According to revTPSS, VWO4 in Cmmm, No. 65 has a N(EF) of 0.295 states/eV per atom, a DOS spin polarization near EF of 67.13 % and a maximum local spin moment of 1.702 μ_B.
According to LDA, rock-salt tin selenide in Fm-3m, No. 225 has an atomic volume of 25.6 Å³/atom. In the lab, SnSe (Fm-3m) shows a volume of 27.27 Å³/atom (diffraction).
At the PET-OMat-S+D3(BJ) (machine-learned potential) level, AlGaAsSb in R3m, No. 160 (remark: without LO-TO splitting) shows a highest-frequency Γ mode without LO–TO splitting of 362 cm^-1.
At the LDA level, ZnMgGe2O6 in R3, No. 146 (+1.2% uniaxial strain parallel to [11-20]) shows a conduction-band effective mass of 0.27 m₀.
At the PBE+D3(BJ) level, rutile tin dioxide (-0.8% equibiaxial strain in (001)) shows a conduction-band effective mass of 0.17 m₀. Measurements on unstrained SnO2 (P42/mnm) find an electron mass of 0.3 m_e (density-of-states).
At the r2SCAN+D3(BJ) level, InGaAl2O6 in R3 (+2% uniaxial strain along [0001]) shows an atomic volume of 9.8 Å³/atom.
At the rev-vdW-DF2 level, Re2N3F3 in C2, No. 5 (remark: doubtful: it includes the strain energy of another functional's geometry) shows a formation enthalpy of -1.00 eV atom⁻¹.
According to PET-MAD-S 1.6 (machine-learned potential), Mo3Ti3C2N4 in P-3m1, No. 164 has a formation enthalpy of -0.74 eV atom⁻¹.
According to r²SCAN, half-Heusler SnPtHf has a static relative permittivity of 18.7.
At the PBE level, SnSi3O8 in C2, No. 5 shows a conduction-band effective mass of 0.83 m₀.
According to PBEsol, GeInSbS4 in I-4m2, No. 119 has a D(E) averaged from about 0.2 eV below to about 0.2 eV above EF of 0.109 states/eV per atom.
At the PBEsol level, Mg2GeO2S2 in Cm, No. 8 (+2.4% biaxial strain in (001), no Poisson relaxation) shows a conduction-band effective mass of 0.27 m₀.